[PET-OMat-S+D3(BJ) (machine-learned potential)] aluminum(III) oxide in R3̄, no. 148, -0.8% biaxial strain in the (0001) plane: volume = 8.9 Å³ per atom [measured: unstrained Al2O3 (R-3c): volume = 8.49 Å³/atom (298 K, diffraction)]
[SevenNet-0 (machine-learned potential)] Sc₅AlIn₂N₈ in P2, no. 3, -1.5% biaxial strain in the (001) plane: energy relative to the unstrained cell = 6.618 meV/atom, mean in-plane stress, positive in tension = -6.322 GPa
[MACE-MPA-0 (machine-learned potential)] CuFeHf₂O₆ in R3, no. 146: elastic constant C44 = 31.09 GPa, Poisson's ratio (Hill average) = 0.366, longitudinal speed of sound in a polycrystal = 5.114 km/s, transverse speed of sound in a polycrystal = 2.352 km/s, elastic Debye temperature = 345.1 K
[PET-OMAD-S (machine-learned potential)] Sc₂In₃GaN₆ in P4mm, no. 99, -1.2% uniaxial strain along [001]: volume = 11.6 Å³ per atom
[DFT-PBE] GeSiCSn in P3m1, no. 156: density of states within about 0.4 eV of the Fermi level = 0.333 states/eV per atom
[MACE-MPA-0+D3(BJ) (machine-learned potential)] Bi₄S₃Te₃ in R3m, no. 160, +1% biaxial strain in the (0001) plane: energy relative to the unstrained cell = 1.193 meV/atom, mean in-plane stress, positive in tension = 0.632 GPa
[DFT-PBEsol] Cd5MgS5Se in P31m: energy of formation = -0.75 eV per atom
[revPBE+D3(BJ)] cubic Li3Bi in Fm-3m (remark: without LO-TO splitting): top optical phonon = 381 cm⁻¹
[DFT-PBEsol] In2GaS3 in Immm, -1.5% biaxial strain in the (001) plane: density of states within about 0.2 eV of the Fermi level = 0.343 states/eV per atom
[r²SCAN+D3(BJ)-ATM] V₂Sn₂S₇Se in P3m1, no. 156: net moment = 0.18 μB per atom
[DFT-PBE] RuNiSnSi in Pmn2₁, no. 31, +2.4% biaxial strain in the (100) plane, other dimensions held (remark: doubtful): energy relative to the unstrained cell = 15.52 meV/atom
[DFT (LDA)] Pb₂ZrHfO₆ in R3m, no. 160, -0.8% uniaxial strain along [0001]: calculated smallest direct gap = 2.812 eV